Computed values

crystal, symmetry, case, theory, atomic volume [Å³ per atom], measured
In₄P₂AsSb, P-4m2, -, PW91, 29, -
ZnTe, -, -, LDA, 27, volume = 28.22 Å³/atom (diffraction)
Mo₃WTaN₅, P3m1, -, LDA, 10, -
Hg5Se4Te, I-4m2, -, MACE-MPA-0 (machine-learned potential), 32, -
SnK₄S₄, P-43m, -, revPBE, 34, -
hexagonal CdTe, P6₃mc, +0.5% uniaxial strain along [1-100], PBEsol, 34, unstrained CdTe (F-43m): volume = 34.01 Å³/atom (diffraction)
GeSi₂, Cm, -2% uniaxial strain along [010], GFN1-xTB (tight binding), 22, -
Ge₃Si₁₁, R3m, +1% uniaxial strain along [0001], SevenNet-l3i5 (machine-learned potential), 21, -
NiFe₃B₄, Cm, +1% uniaxial strain along [100], MACE-MPA-0 (machine-learned potential), 8, -
Ge5Si2C, P3m1, -1% biaxial strain in the (0001) plane, GFN1-xTB (tight binding), 21, -
VO₂(B), -, -, MACE-MPA-0 (machine-learned potential), 12, volume = 11.42 Å³/atom (diffraction)
Co₃Fe, Pmmm, -1% uniaxial strain along [010], EAM (force field), 11, -
FeNi, Pm-3m, -, EAM (force field), 11, FeNi (P4/mmm): volume = 11.49 Å³/atom (diffraction)
A15 V3Ga, Pm-3n, +0.75% uniaxial strain along [001], PET-OMat-S (machine-learned potential), 14, -
AlInMgO₄, R3m, -, SevenNet-l3i5 (machine-learned potential), 12, -
In3AlSb3As, Pm, +3.6% uniaxial strain along [010], PBE, 33, -
HfNbO4, R-3m, -, CHGNet 0.3.0 (machine-learned potential), 11, -
NiAs-type AlP, P6₃/mmc, -, PBE, 16, -
Fe₂EuAs₂, I4/mmm, -, MACE-MPA-0 (machine-learned potential), 17, volume = 18.50 Å³/atom (diffraction)
InP, -, -, r²SCAN, 26, volume = 25.41 Å³/atom (diffraction)
CdK₄P₂, R-3m, -, PBEsol, 35, -
ZrEuF₆, Cmme, -, PBE+U, 14, -
PtVTe₄, P2/m, +1% biaxial strain in the (001) plane, PBE+D3(BJ), 25, -
Be2ZnF6, C222, -, r²SCAN, 15, -
rhombohedral TiBaO₃, R3m, +2.4% biaxial strain in the (0001) plane, PET-OMat-S+D3(BJ) (machine-learned potential), 14, unstrained TiBaO3 (R3m): volume = 12.84 Å³/atom (diffraction)
Hf₃Si₃N₈, R-3m, -, PET-OMat-S+D3(BJ) (machine-learned potential), 11, -
C, R-3m, -, GFN1-xTB (tight binding), 9, "C (Fd-3m): volume = 5.67 Å³/atom (323 K, diffraction)"
Ga₂InAs₃, Imm2, +1.5% uniaxial strain along [001], GFN1-xTB (tight binding), 24, -
KNaH2S2, Pm, -, PBE, 22, -
Ge₂C₃, R3m, -, PET-MAD-S 1.6 (machine-learned potential), 11, -
thortveitite-type Y₂Si₂O₇, -, +0.8% biaxial strain in the (100) plane, PBE, 13, "unstrained Y2Si2O7 (C2/m): volume = 12.91 Å³/atom (100 K, diffraction)"
Ti₂SrBaO₆, P4mm, -, r2SCAN+D3(BJ), 12, -